Computed values

[revPBE] CsSc(SeO3)2 (Pnma) (remark: it relaxed far from the starting structure): volume per atom = 19.7 Å³ per atom; vs experimental value: volume 17.12 Å³/atom (298 K, diffraction)
[BEEF-vdW] monoclinic Ga2S3 (Cc): volume per atom = 23.1 Å³ per atom; vs experimental value: volume 21.34 Å³/atom (294 K, diffraction)
[B3LYP] half-Heusler GdPdBi: volume per atom = 26.5 Å³ per atom
[vdW-DF3-opt2] mixed-valence perovskite CsAuBr3: volume per atom = 33.2 Å³ per atom
[DFT-PBEsol] rocksalt CaTe (Fm-3m): volume per atom = 31.2 Å³ per atom; vs experimental value: volume 31.93 Å³/atom (diffraction)
[DFT-r2SCAN] ScAlO3 perovskite: volume per atom = 9.3 Å³ per atom; vs experimental value: volume 9.30 Å³/atom (diffraction)
[B3LYP] cubic Ce3Pd3Bi4 (I-43d): volume per atom = 27.6 Å³ per atom
[PET-OMat (a learned potential that was trained on PBE), at its own relaxed structure and not DFT's] cubic La2O3 (Ia-3): volume per atom = 18.5 Å³ per atom; vs experimental value: volume 18.62 Å³/atom (diffraction)
[r²SCANh] tetragonal spinel Mn3O4: volume per atom = 11.1 Å³ per atom; vs experimental value: volume 11.25 Å³/atom (295 K, diffraction)
[OFR2] Ni2VGa (Fm-3m): volume per atom = 11.7 Å³ per atom; vs experimental value: volume 12.23 Å³/atom (diffraction)
[B3LYP] cubic Ru2TiGe (Fm-3m): volume per atom = 14.1 Å³ per atom
[DFT-PBE] double perovskite Cs2NaFeCl6 (Fm-3m): volume per atom = 29.1 Å³ per atom; vs experimental value: volume 27.64 Å³/atom (300 K, diffraction)